Computed values

Task: estimate the PBEsol result for Ba2SrS3 (space group P-3m1, no. 164) (remark: without LO-TO splitting).
Answer: maximum zone-center phonon frequency (no LO-TO splitting) 246 cm-1

Q: What does r2SCAN+rVV10 give for SrPbHg2O2S2 (space group P3m1) (remark: without LO-TO splitting)?
A: The maximum zone-center phonon frequency (no LO-TO splitting) is 496 cm-1.

Q: What does PBEsol give for ZnVF6 (space group R-3m) (remark: without LO-TO splitting)?
A: The maximum zone-center phonon frequency (no LO-TO splitting) is 583 cm-1.

Task: estimate the PET-OMat-S (machine-learned potential) result for Na2CdGeSe4 (space group I-42m) (remark: without LO-TO splitting).
Answer: maximum zone-center phonon frequency (no LO-TO splitting) 263 cm-1

Q: What does rVV10 give for PN2F5 (space group P1) (remark: without LO-TO splitting)?
A: The maximum zone-center phonon frequency (no LO-TO splitting) is 2320 cm-1.

Task: estimate the PET-OMat-S (machine-learned potential) result for MoCu3Al2 (space group P4/mmm, no. 123) (remark: without LO-TO splitting).
Answer: maximum zone-center phonon frequency (no LO-TO splitting) 292 cm-1

Q: What does r2SCAN give for Au3In (space group Pmmn) (-3% uniaxial strain along [001]) (remark: without LO-TO splitting)?
A: The maximum zone-center phonon frequency (no LO-TO splitting) is 151 cm-1.

Task: estimate the PET-OMat-S (machine-learned potential) result for TaTiGeSi3 (space group C2) (remark: without LO-TO splitting).
Answer: maximum zone-center phonon frequency (no LO-TO splitting) 389 cm-1

Task: estimate the PET-OMAD-S (machine-learned potential) result for PtPd3 (space group Cmmm, no. 65) (remark: without LO-TO splitting).
Answer: maximum zone-center phonon frequency (no LO-TO splitting) 237 cm-1

Task: estimate the PBEsol result for Zn5STe4 (space group Imm2, no. 44) (remark: without LO-TO splitting).
Answer: maximum zone-center phonon frequency (no LO-TO splitting) 297 cm-1

Task: estimate the r2SCAN result for ringwoodite (Mg2SiO4) (+1.5% strain applied along the [111] axis) (remark: without LO-TO splitting).
Answer: maximum zone-center phonon frequency (no LO-TO splitting) 829 cm-1
When unstrained Mg2SiO4 (Fd-3m) is measured, the highest zone-centre phonon is 834 cm⁻¹ (Raman).

Q: What does PET-OMAD-S (machine-learned potential) give for Mg3Au2Zn (space group P4/mmm, no. 123) (remark: without LO-TO splitting)?
A: The maximum zone-center phonon frequency (no LO-TO splitting) is 277 cm-1.

Q: What does r2SCAN give for Ga4N3As (space group P3m1) (+1.5% uniaxial strain along [1-100]) (remark: without LO-TO splitting)?
A: The maximum zone-center phonon frequency (no LO-TO splitting) is 648 cm-1.

Q: What does PBEsol give for CoNi2Ge3 (space group P4/mmm, no. 123) (remark: without LO-TO splitting)?
A: The maximum zone-center phonon frequency (no LO-TO splitting) is 199 cm-1.

Task: estimate the r2SCAN+D3(BJ) result for BiSbTe3 (space group P2/m) (remark: without LO-TO splitting).
Answer: maximum zone-center phonon frequency (no LO-TO splitting) 162 cm-1
Measurements on BiSbTe3 (alloy, R-3m) find a highest zone-centre phonon of 155.5 cm⁻¹ (Raman).

Q: What does r2SCAN give for PbN3Cl (space group P21/m, no. 11) (under uniaxial strain of +2.4% in the [001] direction, other dimensions fixed) (remark: without LO-TO splitting)?
A: The maximum zone-center phonon frequency (no LO-TO splitting) is 2092 cm-1.

Task: estimate the r2SCAN result for Au2Al2SeS3 (space group C2, no. 5) (lattice parameters set to Ag2Al2SeS3 values) (remark: without LO-TO splitting).
Answer: maximum zone-center phonon frequency (no LO-TO splitting) 419 cm-1

Q: What does PBEsol give for Ga6N2P2SbAs (space group P1, no. 1) (remark: without LO-TO splitting)?
A: The maximum zone-center phonon frequency (no LO-TO splitting) is 582 cm-1.

Task: estimate the EAM (force field) result for Zr2MoAu (space group Fm-3m, no. 225) (ε_biax = +3% in the (001) plane) (remark: without LO-TO splitting).
Answer: maximum zone-center phonon frequency (no LO-TO splitting) 188 cm-1

Q: What does r2SCAN give for Li2GaScO4 (space group P2/m, no. 10) (remark: without LO-TO splitting)?
A: The maximum zone-center phonon frequency (no LO-TO splitting) is 604 cm-1.

Task: estimate the Stillinger-Weber (force field) result for HgZn3Te4 (space group P-43m, no. 215) (remark: without LO-TO splitting).
Answer: maximum zone-center phonon frequency (no LO-TO splitting) 271 cm-1

Q: What does PBEsol give for HfPdGa (space group P-6m2, no. 187) (remark: without LO-TO splitting)?
A: The maximum zone-center phonon frequency (no LO-TO splitting) is 232 cm-1.

Q: What does HSE06 give for Ti6HfAl (space group P-6m2, no. 187) (ε_biax = +1% in the (0001) plane) (remark: without LO-TO splitting)?
A: The maximum zone-center phonon frequency (no LO-TO splitting) is 274 cm-1.

Q: What does PET-OMat-S (machine-learned potential) give for YMgRh2Ge2 (space group P-3m1, no. 164) (remark: without LO-TO splitting)?
A: The maximum zone-center phonon frequency (no LO-TO splitting) is 323 cm-1.